Calculated properties

ZrPtAg [#107] was studied in r²SCAN, where its cell volume per atom equals 18.1 Å³ per atom.
Within PBEsol, Pb$_5$ZnSe$_2$Te$_4$ [#156] is found to have a cell volume per atom of 38.4 Å³ per atom.
Within r²SCAN, LaRuRh [#74] is found to have a cell volume per atom of 18.9 Å³ per atom.
Within MACE-MPA-0 (machine-learned potential), CoCuAl2 [Imm2] (remark: doubtful: it relaxed to a cell whose proportions differ from the given one's by over 8%) is found to have a cell volume per atom of 12.4 Å³ per atom.
Lu$_2$PbF$_2$ [#166] was studied in r2SCAN+D3(BJ), where its cell volume per atom equals 19.5 Å³ per atom.
Au$_3$Ag$_3$Al$_2$ [#189] was studied in PBEsol, where its cell volume per atom equals 16.5 Å³ per atom.
Li$_2$Ba$_2$ZrSe$_5$ [#12] was studied in PBEsol, where its cell volume per atom equals 25.4 Å³ per atom.
Al5P4As [I-4] was studied in r²SCAN, where its cell volume per atom equals 21.0 Å³ per atom.
Cu6Al2B [Fm-3m] was studied in r²SCAN, where its cell volume per atom equals 11.9 Å³ per atom.
PtCu3 [Cmmm] was studied in LDA, where its cell volume per atom equals 12.1 Å³ per atom.
2H-silver aluminum oxide (+1.5% axial strain in the [1$\bar{1}$00] direction) was studied in OFR2, where its cell volume per atom equals 11.1 Å³ per atom. As measured, unstrained AgAlO2 (P63/mmc) has a volume of 11.09 Å³/atom (diffraction).
aluminium diboride [#191] was studied in PBEsol, where its cell volume per atom equals 8.5 Å³ per atom.